When LiSiO (#164) is calculated with HSE, the calculated band gap is 0.00 eV. When Gd₂Rh₂Pd₂P₃ (gadolinium rhodium palladium phosphide) (#119) is calculated with r²SCAN, the largest atomic moment is 7.06 μB, the magnetisation is 1.05 T, the size of the spin polarisation at Fermi level is 22 % and the lead of parallel spins over the best other order is 6 meV per magnetic atom. When CoAsO₄ (#65) is calculated with r2SCAN+U, the density is 6.16 g/cm³. We ran HSE on LiSiON (#45) and found that its calculated band gap is 7.07 eV. We ran r2SCAN+rVV10 on Na₂CrN₂ (sodium chromium nitride) (#24) and found that its volume is 12.7 Å³ per atom. We ran GGA-PBE on beta-WB (#63) and found that its volume is 10.5 Å³ per atom. Experiment gives WB (I41/amd) a volume of 10.27 Å³/atom (diffraction). When the Gd-Mg compound GdMg₉ (#166) is calculated with GGA-PBE, the largest atomic moment is 7.17 μB, the magnetisation is 0.00 T, the size of the spin polarisation at Fermi level is 0.0 % and the lead of parallel spins over the best other order is -9 meV per magnetic atom. We ran r2SCAN+rVV10 on β-Ni(OH)₂ and found that its volume is 7.5 Å³ per atom. Experimentally, it has a volume of 7.80 Å³/atom (293 K, diffraction).